According to optB88-vdW, a sheet of GeSb2SeTe3 (space group R3m) (1 layer) has an energy of cleavage of 0.46 J/m². At the vdW-DF-cx level, bcc Ag shows an atomic volume of 17.1 Å³ per atom. When Ag (Fm-3m) is measured, the volume is 16.87 Å³/atom (diffraction). According to PBEsol, a neutral Ge vacancy (VGe) in orthorhombic GeSiO<sub>4</sub> (space group Pmn2<sub>1</sub>, no. 31) (48 atoms/cell) has an average outward displacement of the defect's nearest neighbors of 0.048 angstrom and a largest atomic shift in the host crystal of 0.125 angstrom. According to LDA, monoclinic MgV<sub>2</sub>O<sub>6</sub> (space group C2/m, no. 12) has an ε<sub>s</sub> of 20.4. At the LDA (VWN) level, tetradymite-type Bi<sub>2</sub>Se<sub>2</sub>Te shows a m<sub>e</sub>* of 0.11 m₀. According to PBE, a neutral zinc vacancy defect (next to 3 Se and 1 Te) in Zn3SSeTe (space group P3m1, #156) (+0.75% biaxial strain in the (0001) plane of the ordered structure, 24-atom supercell) has an average outward displacement of the defect's nearest neighbors of -0.134 angstrom and a largest atomic shift in the host crystal of 0.236 angstrom. According to PET-OMat-S (machine-learned potential), a neutral S vacancy (VS) in rhombohedral Ge<sub>2</sub>SSe (space group R3m, no. 160) (relative to the pure elements, supercell of 28 atoms) has a formation enthalpy of 2.12 eV. According to PW91, the (100) surface of MgAg3 (space group I4/mmm) (8.1 Å film) has a density of states N(E) averaged over approximately E<sub>F</sub> ± 0.2 eV of 0.322 states/eV per atom. According to PBEsol, a rhombohedral ZrTaC<sub>2</sub>(11-20) slab (space group R-3m, no. 166) (6.4 Å thin film) has an average distance from each atom to its closest neighbor of 2.118 angstrom, a slab thickness between the outermost nuclei of 4.736 angstrom and a separation of the closest pair of atoms of 2.045 angstrom. According to PBEsol, an orthorhombic PbCrO<sub>4</sub>(010) slab (space group Cmmm, no. 65) (10.1 Å thin film) has an average distance from each atom to its closest neighbor of 1.947 angstrom, a slab thickness between the outermost nuclei of 8.943 angstrom and a separation of the closest pair of atoms of 1.831 angstrom. According to PBE0@PBE, a sheet of 3R-MoSe2 (space group R3m) (3 layers) (remark: doubtful) has an ionization potential (IP) of 5.51 eV. According to PET-OMAD-S (machine-learned potential), trigonal HfSiC<sub>2</sub> (space group P3m1, no. 156) has a second-order elastic constant C<sub>44</sub> of 34.82 GPa, a polycrystalline Poisson's ratio ν (Hill average) of 0.354, a longitudinal wave velocity of the polycrystalline aggregate of 5.693 km s⁻¹, a polycrystalline shear wave velocity of 2.708 km s⁻¹ and an elastic Debye temperature θ<sub>D</sub> of 385.4 K. According to PBE, a (010) film of NbMn (about 11 Å thick ({110} on the underlying cubic axes), with Fe for the outermost Mn) has an average distance from each atom to its closest neighbor of 2.562 angstrom, a thickness t measured between outermost atomic centres of 9.201 angstrom and a nearest-neighbour separation between a substitutional atom and the host film of 2.506 angstrom. According to vdW-DF2, the (001) surface of karrooite (MgTi2O5) (space group Cmcm) (10.1 Å film) has an ionization potential (IP) of 6.23 eV. According to PBEsol, a neutral P-on-Hf antisite defect (PHf) in TiP-type HfP (32 atoms/cell) has a density of states N(E) averaged over approximately E<sub>F</sub> ± 0.4 eV of 0.279 states/eV per atom. At the PBEsol level, trigonal ZnCd<sub>7</sub>Te<sub>8</sub> (space group P3m1, no. 156) shows an orientationally averaged effective hole mass (harmonic average) of 0.170 m₀ and a mixing energy relative to CdTe and ZnTe in the P63mc structure of 4.012 meV per atom. According to r²SCAN, the (111) surface of cubic BaCl2 (space group Fm-3m) (8.5 Å film) has an electron affinity χ of 1.29 eV. At the PBEsol level, cotunnite-type ZrO<sub>2</sub> shows an a of 5.553 angstrom, a unit cell dimension b of 3.320 angstrom, a unit-cell edge length c of 6.473 angstrom, a mass per unit volume of 6.858 g/cm³, an average distance from each atom to its closest neighbor of 2.144 angstrom and a separation of the closest pair of atoms of 2.130 angstrom. When ZrO2 (monoclinic, P21/c) is measured, the density is 5.82 g/cm³. At the SevenNet-0 (machine-learned potential) level, a neutral O vacancy (site 3 of 4) in NbTi3O8 (space group P2/m) (24-atom cell, from the pure elements) shows a formation enthalpy of 4.92 eV. At the rev-vdW-DF2 level, a neutral N-on-C antisite defect (NC) in rhombohedral TiTaCN (space group R3m, no. 160) (28 atoms/cell) shows a density of states N(E) averaged over approximately E<sub>F</sub> ± 0.4 eV of 0.344 states/eV per atom. According to r²SCAN, the (100) surface of CoPdSi2 (space group P21) (9.3 Å film) has a density of states N(E) averaged over approximately E<sub>F</sub> ± 0.2 eV of 0.428 states/eV per atom. According to LDA, Te incorporated on the S sublattice (TeS) in trigonal HfZrS<sub>2</sub>Se<sub>2</sub> (space group P-3m1, no. 164) (sublattice concentration 1/8) has a computed E<sub>LUMO</sub> − E<sub>HOMO</sub> of 0.057 eV. At the MS2 level, orthorhombic Ge<sub>2</sub>SnSiO<sub>8</sub> (space group Immm, no. 71) shows a m<sub>e</sub>* of 0.25 m₀. At the PBE0@PBE level, a hexagonal Ba<sub>2</sub>Li<sub>2</sub>CS(11-20) slab (space group P-6m2, no. 187) (8.3 Å thin film) shows a computed lowest direct bandgap of 1.009 eV.